First-principles data

Mn7SiO12 (space group I41/acd)
functional: RPBE
aggregate shear modulus: 63.1 GPa
polycrystalline Young's modulus E: 166 GPa
orientation-averaged Poisson's ratio: 0.316

B2 nickel monoaluminide (space group Pm-3m)
functional: PBE
elastic stiffness coefficient c33: 208 GPa
elastic stiffness coefficient c44: 117 GPa
elastic stiffness coefficient c66: 117 GPa
observed: C44 = 116 GPa

beta-Ag8SnSe6
functional: HSE06+D3
remark: it relaxed far from the starting structure
V/N: 21.9 Å³/atom
observed: volume = 22.80 Å³/atom (diffraction)

monoclinic lanthanum phosphate
functional: PBE
optical permittivity ε_opt: 3.55

CsCl-type LuIr
functional: SCAN
m_spin(Ir): 0.00 μ_B

monoclinic Li2WO3(TeO3) (space group P2_1/c)
functional: RPBE
calculated band gap: 3.65 eV

cubic gadolinium gallium garnet (Gd3Ga5O12) (space group Ia-3d)
functional: HSEsol
aggregate shear modulus: 91.1 GPa
polycrystalline Young's modulus E: 234 GPa
orientation-averaged Poisson's ratio: 0.287
elastic stiffness coefficient c11: 301 GPa
elastic stiffness coefficient c12: 124 GPa
elastic stiffness coefficient c13: 124 GPa
observed: shear modulus = 88.25 GPa (garnet, single crystal, 298 K, Hill average of single-crystal constants, adiabatic, ultrasonic pulse), Young's modulus = 225 GPa (single crystal, undoped), Poisson's ratio = 0.282 (garnet, single crystal, 293 K, Hill average of single-crystal constants, adiabatic, ultrasonic pulse), C11 = 285.9 GPa (garnet, single crystal, 293 K, sample labelled [110]), C12 = 116.01 GPa (garnet, single crystal, 293 K)

monoclinic gold(III) chloride (AuCl3) (space group P2_1/c)
functional: B3LYP
remark: it relaxed far from the starting structure
formation energy from the elements: -0.34 eV/atom
observed: formation enthalpy = -28.3 kcal/mol, or -0.307 eV/atom (298 K)

hcp scandium (space group P6_3/mmc)
functional: r2SCAN+D3
V/N: 24.4 Å³/atom
observed: volume = 24.97 Å³/atom (diffraction)

BeTe (space group F-43m)
functional: r2SCAN
cohesive energy E_coh: 3.50 eV/atom
observed: cohesive energy = 661 kJ/mol, or 3.43 eV per atom (heats of formation)

L12 scandium trialuminide (space group Pm-3m)
functional: r2SCAN+D4
elastic stiffness coefficient c33: 202 GPa
elastic stiffness coefficient c44: 84.3 GPa
elastic stiffness coefficient c66: 84.3 GPa

cubic europium(II) fluoride (EuF2) (space group Fm-3m)
functional: LDA
magnetization M: 2.33 Bohr magnetons per atom

hausmannite (manganese(II,III) oxide)
functional: vdW-DF3-opt2
V/N: 10.9 Å³/atom
observed: volume = 11.22 Å³/atom (diffraction)

rock-salt VN (space group Fm-3m)
functional: PBE
longitudinal sound speed: 9.21 km/s
shear wave velocity: 5.02 km/s
characteristic Debye temperature Θ: 805 K
observed: Debye temperature = 420 K (B1, calorimetric, computed per mole of metal atoms, not per mole of all atoms, low-temperature specific heat)

monticellite (CaMgSiO4) (space group Pnma)
functional: LAK
calculated band gap: 5.45 eV

hafnium nickel tin half-Heusler
functional: AM05
K0: 141 GPa

layered LiCoO2 (space group R-3m)
functional: r2SCANh, Reuss's bound, as under hydrostatic pressure
K0: 163 GPa
observed: bulk modulus = 149 GPa

monoclinic cesium bismuth telluride (CsBi4Te6) (space group C2/m), on the r2SCAN+rVV10 structure
functional: LAK
calculated direct gap Eg^dir: 0.62 eV
observed: band gap = 0.08 eV (approximate)

zinc-blende silver iodide
functional: r2SCAN
calculated direct gap Eg^dir: 1.82 eV
observed: band gap = 2.8 eV (zincblende)

LiNiPO4 (space group Pnma)
functional: vdW-DF-cx
formation energy from the elements: -1.92 eV/atom

monoclinic Tl2CeP2S7 (space group P2_1/c)
functional: AM05
remark: it relaxed far from the starting structure
lattice parameter a: 9.865 Å
b-axis lattice constant: 6.694 Å
c-axis lattice parameter: 20.781 Å
lattice angle β: 110.59 degrees

layered LiVO2 (space group R-3m)
functional: AM05
longitudinal sound speed: 7.70 km/s
shear wave velocity: 4.38 km/s
characteristic Debye temperature Θ: 715 K

MnP-type chromium arsenide
functional: r2SCAN+D4
formation energy from the elements: -0.46 eV/atom

full-Heusler Ru2TiSi
functional: r2SCAN
lattice parameter a: 5.959 Å
observed: a = 5.96 Å (L2_1, powder, XRD Rietveld refinement)

monoclinic Pb2VO2(SeO3)2Cl (space group P2_1)
functional: BLYP
formation energy from the elements: -1.37 eV/atom

WOCl4 (space group I4)
functional: rVV10
lattice parameter a: 8.393 Å
c-axis lattice parameter: 3.933 Å
observed: a = 8.48, c = 3.99 Å

cubic magnesium silicide (Mg2Si) (space group Fm-3m)
functional: MS2
V/N: 21.0 Å³/atom
observed: volume = 21.34 Å³/atom (diffraction)

alpha-strontium metatantalate
functional: HSEsol
V/N: 12.9 Å³/atom
observed: volume = 13.12 Å³/atom (diffraction)

rock-salt PbSe (space group Fm-3m)
functional: PBE
calculated direct gap Eg^dir: 0.43 eV
observed: smallest direct gap = 0.29 eV (rocksalt, 300 K)

rutile tin dioxide
functional: vdW-DF2
remark: without LO-TO splitting
highest-frequency Γ mode without LO–TO splitting: 673 cm^-1
observed: highest zone-centre phonon = 782 cm⁻¹ (rutile, single crystal, B2g, Raman active)

Na2IrO3 (space group C2/m)
functional: B3LYP
m_spin(Ir): 0.48 μ_B
observed: ordered moment = 0.22 μB (single crystal, for Ir, single-crystal neutron diffraction)

tetragonal Tl2TeBr6 (space group P4/mnc)
functional: OFR2
lattice parameter a: 7.261 Å
c-axis lattice parameter: 10.965 Å
observed: a = 7.468, c = 10.682 Å (diffraction)